Within PET-OMat-S (machine-learned potential), NiFe (space group Pm-3m) (remark: doubtful: the cell is unstable against strain in DFT) is found to have a single-crystal elastic constant C11 of 21.85 GPa, a single-crystal elastic constant C12 of 187.1 GPa and a single-crystal elastic constant C44 of 94.77 GPa. AlBiPAs (space group No. 156) was studied in PET-OMat-S (machine-learned potential), where its single-crystal elastic constant C11 equals 86.00 GPa, its single-crystal elastic constant C12 equals 30.98 GPa, its single-crystal elastic constant C13 equals 14.85 GPa, its single-crystal elastic constant C33 equals 42.74 GPa and its single-crystal elastic constant C44 equals -9.40 GPa. V₂C (space group No. 227) was studied in r2SCAN (remark: doubtful: the cell is unstable against strain in DFT), where its single-crystal elastic constant C11 equals 75.88 GPa, its single-crystal elastic constant C12 equals 287.1 GPa and its single-crystal elastic constant C44 equals 42.47 GPa. Within PBEsol, CsCl-type MnPt (remark: not the ground state) is found to have a single-crystal elastic constant C11 of 131.5 GPa, a single-crystal elastic constant C12 of 212.8 GPa, a single-crystal elastic constant C44 of 111.2 GPa and a largest local magnetic moment (spin contribution) of 3.811 μB. Experiment gives MnPt (P4/mmm) an ordered moment of 4.3 μB (for Mn, atomically ordered). Within MACE-MPA-0 (machine-learned potential), NbAlCd₂S₆ (space group No. 146) is found to have a single-crystal elastic constant C11 of 106.6 GPa, a single-crystal elastic constant C12 of 61.05 GPa, a single-crystal elastic constant C13 of 36.18 GPa, a single-crystal elastic constant C33 of 80.41 GPa and a single-crystal elastic constant C44 of 2.85 GPa. Within SevenNet-0 (machine-learned potential), NbLi₂Se₂ (space group No. 115) (remark: doubtful: the cell is unstable against strain in DFT) is found to have a single-crystal elastic constant C11 of 19.72 GPa, a single-crystal elastic constant C12 of 33.30 GPa, a single-crystal elastic constant C13 of 17.60 GPa, a single-crystal elastic constant C33 of 26.83 GPa and a single-crystal elastic constant C44 of 0.75 GPa. VLiOS (space group No. 156) was studied in PET-OMat-S (machine-learned potential) (remark: doubtful: it relaxed to a cell whose proportions differ from the given one's by over 8%), where its single-crystal elastic constant C11 equals 99.31 GPa, its single-crystal elastic constant C12 equals 114.0 GPa, its single-crystal elastic constant C13 equals 19.46 GPa, its single-crystal elastic constant C33 equals 140.7 GPa and its single-crystal elastic constant C44 equals -224.5 GPa. Within MACE-MPA-0 (machine-learned potential), PdCo (space group No. 221) (remark: doubtful: the cell is unstable against strain in DFT) is found to have a single-crystal elastic constant C11 of 130.5 GPa, a single-crystal elastic constant C12 of 181.1 GPa and a single-crystal elastic constant C44 of 115.4 GPa. Within SevenNet-0 (machine-learned potential), ScLaO₃ (space group No. 156) (remark: doubtful: the cell is unstable against strain in DFT) is found to have a single-crystal elastic constant C11 of 148.1 GPa, a single-crystal elastic constant C12 of 146.9 GPa, a single-crystal elastic constant C13 of 52.20 GPa, a single-crystal elastic constant C33 of 96.07 GPa and a single-crystal elastic constant C44 of 42.15 GPa. NaICl₂ (space group No. 166) was studied in PBEsol (remark: doubtful: the cell is unstable against strain in DFT), where its single-crystal elastic constant C11 equals 11.96 GPa, its single-crystal elastic constant C12 equals 25.31 GPa, its single-crystal elastic constant C13 equals 5.40 GPa, its single-crystal elastic constant C33 equals 21.02 GPa and its single-crystal elastic constant C44 equals 7.92 GPa. Within PET-MAD-S 1.6 (machine-learned potential), WVO₄ (space group No. 119) is found to have a single-crystal elastic constant C11 of 566.7 GPa, a single-crystal elastic constant C12 of 157.6 GPa, a single-crystal elastic constant C13 of 43.39 GPa, a single-crystal elastic constant C33 of 309.9 GPa and a single-crystal elastic constant C44 of -22.93 GPa. c-ZrO₂ was studied in PBE (remark: doubtful), where its single-crystal elastic constant C11 equals 519.9 GPa, its single-crystal elastic constant C12 equals 93.85 GPa, its ν (Hill average) equals 0.310 and its isotropic aggregate VP equals 7.817 km s⁻¹. Measurements on it find a C11 of 410 GPa (cubic, single crystal, Y2O3-stabilised, 4-20 wt% Y2O3), a C12 of 110 GPa (cubic, single crystal, Y2O3-stabilised, 4-20 wt% Y2O3) and a Poisson's ratio of 0.31 (cubic, 298 K). Measurements on ZrO2 (phase not stated) find a longitudinal speed of sound of 7.02 km/s (ceramic, sample density 5.70 g/cm3). CuLiCl₂ (space group No. 166) was studied in PBE (remark: doubtful: the cell is unstable against strain in DFT), where its single-crystal elastic constant C11 equals 42.49 GPa, its single-crystal elastic constant C12 equals 53.88 GPa, its single-crystal elastic constant C13 equals 29.48 GPa, its single-crystal elastic constant C33 equals 65.31 GPa and its single-crystal elastic constant C44 equals -82.48 GPa. Within SevenNet-l3i5 (machine-learned potential), NbTaLi₂S₆ (space group No. 146) is found to have a single-crystal elastic constant C11 of 66.30 GPa, a single-crystal elastic constant C12 of 38.52 GPa, a single-crystal elastic constant C13 of 32.78 GPa, a single-crystal elastic constant C33 of 80.62 GPa and a single-crystal elastic constant C44 of -12.75 GPa. rutile SnO₂ (space group No. 136) was studied in PBEsol, where its single-crystal elastic constant C11 equals -172.1 GPa, its single-crystal elastic constant C12 equals 503.5 GPa, its single-crystal elastic constant C13 equals 116.6 GPa, its single-crystal elastic constant C33 equals 355.1 GPa and its single-crystal elastic constant C44 equals 85.34 GPa. In the lab, it shows a C11 of 262 GPa (single crystal, ultrasonic pulse superposition), a C12 of 177.2 GPa (single crystal), a C13 of 155.5 GPa (single crystal), a C33 of 449.6 GPa (cassiterite (rutile structure), 298 K) and a C44 of 103.1 GPa (single crystal, 300 K). AlW (space group No. 123) was studied in LDA (remark: doubtful: the cell is unstable against strain in DFT), where its single-crystal elastic constant C11 equals 446.6 GPa, its single-crystal elastic constant C12 equals 90.18 GPa, its single-crystal elastic constant C13 equals 133.2 GPa, its single-crystal elastic constant C33 equals 330.0 GPa and its single-crystal elastic constant C44 equals 88.85 GPa. Within PET-MAD-S 1.6 (machine-learned potential), AlTa (space group No. 123) is found to have a single-crystal elastic constant C11 of 266.5 GPa, a single-crystal elastic constant C12 of 47.32 GPa, a single-crystal elastic constant C13 of 119.7 GPa, a single-crystal elastic constant C33 of 179.3 GPa and a single-crystal elastic constant C44 of 93.68 GPa. Within SevenNet-l3i5+D3(BJ) (machine-learned potential), NaKO₈I₂ (space group No. 166) (remark: doubtful: the cell is unstable against strain in DFT) is found to have a single-crystal elastic constant C11 of 30.12 GPa, a single-crystal elastic constant C12 of 6.79 GPa, a single-crystal elastic constant C13 of 8.10 GPa, a single-crystal elastic constant C33 of 50.53 GPa and a single-crystal elastic constant C44 of -6.23 GPa. CuNi (space group No. 221) was studied in EAM (force field), where its single-crystal elastic constant C11 equals 90.05 GPa, its single-crystal elastic constant C12 equals 122.2 GPa and its single-crystal elastic constant C44 equals 84.50 GPa. LuYO₃ (space group No. 167) was studied in SevenNet-0 (machine-learned potential), where its single-crystal elastic constant C11 equals -2971 GPa, its single-crystal elastic constant C12 equals 3394 GPa, its single-crystal elastic constant C13 equals 67.14 GPa, its single-crystal elastic constant C33 equals 157.3 GPa and its single-crystal elastic constant C44 equals 41.60 GPa. SnNaCsN₂ (space group No. 115) was studied in PET-OMat-S (machine-learned potential), where its single-crystal elastic constant C11 equals 65.25 GPa, its single-crystal elastic constant C12 equals 43.06 GPa, its single-crystal elastic constant C13 equals 18.21 GPa, its single-crystal elastic constant C33 equals 59.59 GPa and its single-crystal elastic constant C44 equals -2.56 GPa. MnAuKS₂ (space group No. 119) was studied in PBEsol (remark: not the ground state), where its single-crystal elastic constant C11 equals 78.99 GPa, its single-crystal elastic constant C12 equals 25.88 GPa, its single-crystal elastic constant C13 equals 20.51 GPa, its single-crystal elastic constant C33 equals 51.56 GPa, its single-crystal elastic constant C44 equals -3.92 GPa and its largest local magnetic moment (spin contribution) equals 4.140 μB. Within SevenNet-l3i5+D3(BJ) (machine-learned potential), AgLi₃H₄ (space group No. 166) is found to have a single-crystal elastic constant C11 of 34.66 GPa, a single-crystal elastic constant C12 of 79.74 GPa, a single-crystal elastic constant C13 of 2.87 GPa, a single-crystal elastic constant C33 of 72.89 GPa and a single-crystal elastic constant C44 of -161.2 GPa. Mg (space group No. 229) was studied in PET-OMat-S (machine-learned potential), where its single-crystal elastic constant C11 equals 32.50 GPa, its single-crystal elastic constant C12 equals 35.84 GPa and its single-crystal elastic constant C44 equals 31.01 GPa. MnCo3 (space group Pm-3m) was studied in r2SCAN (remark: doubtful), where its single-crystal elastic constant C11 equals 136.6 GPa, its single-crystal elastic constant C12 equals 146.4 GPa and its single-crystal elastic constant C44 equals 85.82 GPa. InTlSe₃ (space group No. 160) was studied in LDA, where its single-crystal elastic constant C11 equals 100.3 GPa, its single-crystal elastic constant C12 equals 42.34 GPa, its single-crystal elastic constant C13 equals 36.05 GPa, its single-crystal elastic constant C33 equals 65.27 GPa and its single-crystal elastic constant C44 equals 0.11 GPa. CrCuKN₂ (space group No. 115) was studied in PET-OMat-S (machine-learned potential), where its single-crystal elastic constant C11 equals 124.6 GPa, its single-crystal elastic constant C12 equals 47.63 GPa, its single-crystal elastic constant C13 equals 24.53 GPa, its single-crystal elastic constant C33 equals 112.7 GPa and its single-crystal elastic constant C44 equals -7.13 GPa. Within MACE-MPA-0 (machine-learned potential), HgPbSeTe (space group No. 156) is found to have a single-crystal elastic constant C11 of 34.14 GPa, a single-crystal elastic constant C12 of 16.86 GPa, a single-crystal elastic constant C13 of 22.22 GPa, a single-crystal elastic constant C33 of 43.45 GPa and a single-crystal elastic constant C44 of -0.11 GPa. GeTi (space group No. 221) was studied in PBEsol (remark: doubtful: the cell is unstable against strain in DFT), where its single-crystal elastic constant C11 equals -32.75 GPa, its single-crystal elastic constant C12 equals 205.0 GPa and its single-crystal elastic constant C44 equals -121.0 GPa. Within PBEsol+D3(BJ), PbSe (space group No. 216) (remark: doubtful: the cell is unstable against strain in DFT) is found to have a single-crystal elastic constant C11 of 36.35 GPa, a single-crystal elastic constant C12 of 37.03 GPa and a single-crystal elastic constant C44 of -10.77 GPa. PtPdRu₂Si₂ (space group No. 187) was studied in MACE-MPA-0 (machine-learned potential), where its single-crystal elastic constant C11 equals 263.4 GPa, its single-crystal elastic constant C12 equals 375.6 GPa, its single-crystal elastic constant C13 equals 190.8 GPa, its single-crystal elastic constant C33 equals 369.8 GPa and its single-crystal elastic constant C44 equals 79.85 GPa. Within PBE, ScBN₂ (space group No. 160) (remark: doubtful: the cell is unstable against strain in DFT) is found to have a single-crystal elastic constant C11 of -113.9 GPa, a single-crystal elastic constant C12 of 424.6 GPa, a single-crystal elastic constant C13 of 118.8 GPa, a single-crystal elastic constant C33 of 493.7 GPa and a single-crystal elastic constant C44 of -212.7 GPa.